## SrSnBr₄ (P4/nmm, tetragonal), at a pressure of 1 GPa
r2SCAN+rVV10 results
volume: 29.8 Å³/atom

## KMoS₂ (P1̄, triclinic), +1% [100] uniaxial strain
SevenNet-l3i5 (machine-learned potential) results
volume: 20.0 Å³/atom

## W2NbSi6 (Fmmm)
GGA-PBE results
volume: 14.0 Å³/atom

## Ti (Im-3m)
GGA-PBEsol results
volume: 16.5 Å³/atom
experiment: volume = 17.68 Å³/atom (298 K, diffraction)

## NbMo₃ (P2/m, monoclinic)
GGA-PBEsol results
volume: 15.8 Å³/atom

## Cr₂NbMoN₄ (P3m1, trigonal), (0001) plane strained biaxially by +1%
GGA-PBEsol results
volume: 9.2 Å³/atom

## InAl2N3 (I-4m2)
GGA-PBEsol results
volume: 12.0 Å³/atom

## AgCu₂Al (R3̄m, rhombohedral), at a pressure of 4 GPa
optB88-vdW results
volume: 13.7 Å³/atom